Calculated properties

| compound | space group | case | method | static permittivity | observed |
|---|---|---|---|---|---|
| tetragonal PoAlGaSe4 | I-4, No. 82 | - | r²SCAN+D4 | 13.9 | - |
| SrIn2O4 | Pnma | -3% biaxial strain in the (010) plane | r2SCAN | 12.4 | unstrained SrIn2O4 (Pnma): static permittivity 12.3 (polycrystal, 96.5% dense, microwave dielectric measurement) |
| rhombohedral MgLa2HfO6 | R3, No. 146 | - | PBEsol | 56.4 | - |
| rhombohedral BaMg2P2O8 | R-3, No. 148 | - | PBEsol | 9.9 | - |
| rhombohedral NaLu2NbO6 | R3, No. 146 | - | r2SCAN | 14.6 | - |
| orthorhombic ordered AlP0.75As0.25 | Amm2, No. 38 | - | PBEsol | 10.8 | - |
| tetragonal Li3AgI4 | I-42m, No. 121 | - | r2SCAN | 5.2 | - |
| K7NaSe4 | P-43m | - | PBEsol | 7.4 | - |
| hexagonal BaHOCl | P63mc, No. 186 | - | r2SCAN | 6.8 | - |
| orthorhombic Mg2Cd2BeSe5 | Imm2, No. 44 | - | r2SCAN | 8.6 | - |
| Cd3Al2Te6 | R3 | - | r2SCAN | 9.9 | - |
| CdHe2TiF6 | Fm-3m | - | r2SCAN | 6.5 | - |
| rhombohedral ZnAlAsS | R3m, No. 160 | +1% biaxial strain in the (10-10) plane | r2SCAN | 9.9 | - |
| tetragonal MgY2ZrN4 | I-42m, No. 121 | - | PBEsol | 12.0 | - |
| YAlF6 | Fm-3m | -3% biaxial strain in the (001) plane | BLYP | 5.6 | - |
| tetragonal Cs2MgH4 | I4/mmm, No. 139 | -1.2% biaxial strain in the (100) plane | PBEsol | 8.8 | - |